DFT results

crystal & space group & system & experiment & functional & result \\
\hline
rock-salt beryllia & - & - & BeO (P63mc): volume 6.90 Å³/atom (diffraction) & HSE06 hybrid DFT & average volume per atom 5.9 Å^3/atom \\
ScAuGe & P63mc & - & - & DFT (PBEsol) & formation energy from the elements -0.80 eV per atom \\
α-bismuth tantalate & - & interstitial Ga & - & the study of a defect (r²SCAN, against HSE06's band edges) & defect formation energy for a midgap Fermi level, minimized over the allowed atomic chemical potentials 0.53 eV; midgap interstitial formation energy E_form relative to the elemental phase -1.04 eV \\
melilite-type Sr2ZnGe2O7 & - & - & - & HSE06 hybrid DFT & formation energy from the elements -2.27 eV per atom \\
MgTi3N4 & I4/mmm, #139 & - & - & r2SCAN meta-GGA & shear modulus of elasticity 206 GPa; Young modulus 492 GPa \\
Mg7RuBe8Si16P32 & P1 & - & - & r2SCAN meta-GGA & average volume per atom 18.6 Å^3/atom \\
CuScS2 (10-13) surface & P3m1, #156 & - & - & r²SCAN+rVV10 & specific surface energy 0.78 J m⁻² \\
ErMgAu (10-11) surface & P-62m, #189 & - & - & r2SCAN meta-GGA & specific surface energy 1.21 J m⁻² \\
Ba2Si3O8 (dibarium trisilicate) & P2_1, #4 & - & - & an estimate of Ce³⁺'s light (PBEsol ΔSCF and a learned potential's force constants, scaled to measurement) & est. Ce(III) 5d-to-4f transition energy in emission 3.72 eV \\
SiNCl & Pca2_1, #29 & - & - & r2SCAN meta-GGA & magnetization M 0.00 μB per atom \\
Mo3Co3N & Fd-3m & - & - & r2SCAN meta-GGA & maximum magnetic moment on an individual atom 1.96 μ_B; μ_0M 0.84 T; magnitude of the spin polarization at the Fermi level 50 %; energy change from FM to the most stable non-FM ordering 84 meV per magnetic atom \\
Cu3Ta14S24 & P1, #1 & - & - & r²SCAN+rVV10 & bulk modulus 109 GPa \\
Ta3Al2C (211) surface & P4_132, #213 & - & - & r2SCAN meta-GGA & specific surface energy 2.69 J m⁻² \\
orthorhombic palladium disulfide & Pbca, #61 & - & band gap 0.7 eV & HSE06 hybrid DFT & computed minimum direct band gap 1.73 eV; computed fundamental gap including spin–orbit effects 0.86 eV \\
Sc2Nb3Ge3 & Amm2, #38 & - & - & r2SCAN meta-GGA & bulk modulus 140 GPa \\
NaCuSe & P4/nmm, #129 & - & - & r²SCANh & computed minimum direct band gap 1.22 eV; density 4.90 g cm⁻³; ΔE vs. competing phases 12 meV/atom \\